Within PBE0, BaAs (#187) (keeping the BaSb lattice) is found to have a calculated band-gap energy of 1.24 eV.
Within DFT (LDA), SrAg3 (Pnma) is found to have a formation energy from the elements of -0.19 eV atom⁻¹.
Experimentally, C16H10O4S10 (P-1) at ambient pressure has a volume of 13.41 Å³/atom (110 K, diffraction). Within r2SCAN+D3(BJ), C16H10O4S10 (P-1) (at 2 GPa) is found to have an atomic volume of 11.9 Å^3/atom.
Within DFT-r2SCAN, SnTa2Se4 (#12) (remark: doubtful: it includes the strain energy of another functional's geometry) is found to have a formation energy from the elements of -0.70 eV atom⁻¹.
Within MS-B86bl, Cs2LiCoF6 (#164) is found to have a largest atomic spin magnetic moment of 3.162 μB.
Experiment gives Mo2C (β, hexagonal, P63/mmc) a formation enthalpy of -46 kJ/mol (298 K). Mo2C (I4/mcm) was studied in DFT-r2SCAN, where its formation energy from the elements equals 0.18 eV atom⁻¹.
PbMgSeTe (#10) was studied in vdW-DF2, where its atomic volume equals 31.2 Å^3/atom.
Within DFT-HSE06, MgCu2TiSe4 (#82) is found to have a calculated band-gap energy of 1.84 eV.